Computed values

When ordered Ga0.5Al0.5As0.75P0.25 [Fmm2] is calculated with PBE, the average distance d_avg from P to the 4 nearest atoms is 2.402 Å. We ran PET-OMat-S (machine-learned potential) on GeSi5 [Imm2] and found that its volume is 20.9 Å^3/atom. When C_i× in ZrTa2C3 [Pmmn] (24-atom supercell, referenced to the pure elements) is calculated with PET-OMat-S (machine-learned potential), the formation energy is 4.54 eV. We ran LDA on the (110) surface of Fe2CoNi [P4/mmm] (6.8 Å film) and found that its magnetization M is 1.62 Bohr magnetons per atom. We ran LDA on full-Heusler Co2MnSi and found that its formation enthalpy is -0.43 eV per atom. Experiment gives it a formation enthalpy of -169.6 kJ/mol, or -0.4394 eV/atom (powder, 298 K, high-temperature direct synthesis calorimetry). When In_Li (next to 4 Bi and 4 Li) in cubic Li3Bi [Fm-3m] (with 8.33% indium) is calculated with LDA, the computed highest occupied to lowest unoccupied eigenvalue gap is 0.000 eV. We ran PET-OMAD-S (machine-learned potential) on a (11-20)-oriented surface of InGaAlP3 [P3m1] (t_film = 6.0 Å) and found that its surface formation energy is 0.85 J/m². When a (100)-oriented surface of GaAl5 [C2/m] (t_film = 12.1 Å) is calculated with PBEsol, the vacuum work function is 4.25 eV. We ran r2SCAN on the (11-20) surface of In2CS [R3m] (7.7 Å film) and found that its computed band gap E_g is 0.78 eV. When a neutral O vacancy in α-SnO [P4/nmm] (32-atom cell, Sn-rich) is calculated with LDA (remark: doubtful: it includes the strain energy of another functional's geometry), the formation energy is 1.29 eV. We ran PBEsol on F_i× in K4PtGeF12 [P-3m1] (36-atom supercell) and found that its largest displacement magnitude among host-lattice atoms is 1.252 Å. When a (110)-oriented surface of Mo (t_film = 19.8 Å) is calculated with optB88-vdW, the vacuum work function is 4.81 eV. In experiments on it, the work function is 4.95 eV ((110) face). We ran PBEsol on LaSb2 [Cmce] (remark: doubtful) and found that its DOS near E_F (about ±0.4 eV) is 0.398 states/eV per atom. When NaFeO2 [P4_12_12] is calculated with r2SCAN, the highest spin moment of any atom is 3.811 μ_B. Experimentally, NaFeO2 (β, Pna21) has an ordered moment of 4.2 μB (for Fe, 290 K). When Cd2HgSTe2 [Imm2] is calculated with PET-MAD-S 1.6 (machine-learned potential), the volume is 31.9 Å^3/atom. We ran PBE on a (001)-oriented surface of anosovite-type Ta3N5 (t_film = 10.3 Å) and found that its average distance from each atom to its closest neighbor is 1.960 Å, its film thickness measured between the outermost atomic centers is 9.164 Å and its minimum nearest-neighbour distance is 1.859 Å.